First-principles data

- rutile O2V (P42/mnm): PET-OMat-S (machine-learned potential) (remark: doubtful: it relaxed to a cell whose proportions differ from the given one's by over 8%) volume 10 Å³/atom [experiment: volume = 9.77 Å³/atom (diffraction)]
- AsB2In2P3 (Fmm2): MACE-MPA-0 (machine-learned potential) (remark: doubtful: it relaxed to a cell whose proportions differ from the given one's by over 8%) volume 19 Å³/atom
- MgNiO2 (R-3m): PET-OMat-S (machine-learned potential) volume 9 Å³/atom
- HfO4Ti (P21): GGA-PBE volume 11 Å³/atom
- rock-salt LaSe (Fm-3m): PET-OMAD-S (machine-learned potential) volume 27 Å³/atom [experiment: volume = 27.60 Å³/atom (diffraction)]
- Al5CuIrNi2Pt (Cm): GGA-PBEsol volume 14 Å³/atom
- CuRh2O4 (Fd-3m): MACE-MPA-0 (machine-learned potential) volume 11 Å³/atom [experiment: CuRh2O4 (I41/amd): volume = 10.76 Å³/atom (295 K, diffraction)]
- HfO6SnZn2 (P21/c): MACE-MPA-0 (machine-learned potential) volume 12 Å³/atom